When orthorhombic calcium dibromide is calculated with MACE-MPA-0 (a learned potential that was trained on PBE), at its own relaxed structure and not DFT's (remark: in space group P4_2/mnm), the average volume per atom is 34.6 Å³ per atom. In the lab, it shows a volume of 32.74 Å³/atom (diffraction).